Compound  Symmetry  Case  Method  Remark  Result  observed
Ga₂Al₂AsSb₃  R3m  in the Ga₂Al₂PSb₃ lattice  PET-OMat-S (machine-learned potential)  -  lowest zone-centre optic mode frequency (negative when imaginary) 36.87 cm-1  -
ceria (CeO₂)  Fm3̄m  +0.75% uniaxial strain parallel to [001]  SOGGA  -  strain energy per atom 0.607 meV per atom; uniaxial normal stress (compression negative) 2.305 GPa  -
LaCuBi2  P4/nmm  -  PBEsol  -  elastic tensor component C44 29.70 GPa; Hill-averaged Poisson ratio 0.294; polycrystalline P-wave velocity 3.266 km/s; isotropic aggregate V_S 1.763 km/s; Debye characteristic temperature from elastic data 198.6 K  -
B-tantalum pentoxide  C2/c  -  r²SCAN  -  lowest zone-centre optic mode frequency (negative when imaginary) 85.36 cm-1; average high-frequency dielectric constant 5.133; directionally averaged long-wavelength refractive index 2.266  Ta2O5 (phase not stated): electronic permittivity = 4.84 (refractive index squared), refractive index = 2.24 (single crystal, at 514.5 nm)
La₃NOS₂  C2/m  [100], [010] shear strain component = +1.5%  PBEsol  without LO-TO splitting  highest Γ-point phonon frequency 530 cm-1  -
Pd₂PtAl  P4/mmm  -  PBEsol  -  B_0 208 GPa  -
C₃ClN  P2₁/m  -  HSE06+BSE  -  lowest direct exciton binding energy 2.908 eV; photon energy of the first optically allowed exciton resonance 4.363 eV  -
Mg2Co3Ga  R-3m  -  r2SCAN+rVV10  -  calculated VBM–CBM gap 0.00 eV  -
Au₂CuZn₄  R3̄m  -  r²SCAN  -  ΔE_f -0.17 eV per atom  -
ScPtZn  Cmcm  -  PBEsol  -  calculated VBM–CBM gap 0.00 eV  -
NaCl-type barium oxide  -  -  PBEsol  -  average high-frequency dielectric constant 4.281; directionally averaged long-wavelength refractive index 2.069; double refraction (n_e − n_o) 0.000  electronic permittivity = 3.83, refractive index = 1.98 (at 589.3 nm, 293 K)
Mg₃InN₃  P4/mmm  -  HSE06  without LO-TO splitting  highest Γ-point phonon frequency 695 cm-1  -
rock-salt CsF  Fm-3m  +0.75% biaxial strain in the (001) plane  r²SCAN  doubtful  harmonic mean of the directional hole effective masses 1.951 m0  -
SrBi2Se6  P-31m  -  SCAN  -  mean atomic volume 31.6 Å3/atom  -
3R-tungsten disulfide  R3m  -  HSE12s  -  calculated VBM–CBM gap 1.50 eV  optical gap = 2.07 eV (3R)
LiAgAl₂S₄  I4̄  -  vdW-DF-cx  -  harmonic mean of the directional hole effective masses 1.506 m0  -
PbMg₂CdTeSSe₂  P1  -  PBEsol  -  ε_s 11.7  -
Ti₃MgC  Pm3̄m  in the Ti₃AlC lattice  GAM  without LO-TO splitting  highest Γ-point phonon frequency 657 cm-1  -
MgCdO2  R3m  at 4 GPa  HSE06  -  calculated VBM–CBM gap 2.21 eV  -
ZrTa₂Rh₉  P3̄m1  -  HSE06  -  polycrystalline P-wave velocity 6.103 km/s; isotropic aggregate V_S 3.499 km/s; Debye characteristic temperature from elastic data 474.9 K  -
chalcopyrite cadmium germanium phosphide  I4̄2d  -  PBE0  -  calculated VBM–CBM gap 2.34 eV  band gap = 1.8 eV (chalcopyrite, 298 K)
SrCaLi₂Sn₂  P3̄m1  -  HSE06  -  calculated VBM–CBM gap 0.00 eV  -
BaSr3Mg2As4  Cm  -  HSE06  -  calculated VBM–CBM gap 1.69 eV  -
Nb3Ti2Mo  Amm2  -  PBEsol  -  mean atomic volume 16.7 Å3/atom  -
Al3Ga2As5  R3m  -  MACE-MPA-0 (machine-learned potential)  without LO-TO splitting  highest Γ-point phonon frequency 339 cm-1  -
YErC4  Cmmm  on the lattice of LaYC4  HSE06  -  calculated VBM–CBM gap 0.00 eV  -
CaMg₃Se₄  Cm  -  LDA  -  mean atomic volume 27.8 Å3/atom  -
ordered W₀.₅Mo₀.₅Ru  Pmmm  in the WMoPt₂ lattice  HSE06  -  density of states within about 0.2 eV of the Fermi energy 0.798 states/eV per atom; average band velocity magnitude at E_F 6.703 10⁵ m/s  -
LiZrRhGe  F4̄3m  -  PBEsol  -  ε_s 28.3  -
Ag₂Sb₂O₇  C2/m  -  PBEsol+D3(BJ)  doubtful: it includes the strain energy of another functional's geometry  ΔE_f -0.78 eV per atom  -
Bi4S4Br2ICl  Fmm2  -  rVV10  doubtful: it relaxed to a cell whose proportions differ from the given one's by over 8%  ΔE_f -0.71 eV per atom  -
Zr4Sn2CN  P-3m1  -  PBEsol  -  ΔE_f -1.09 eV per atom  -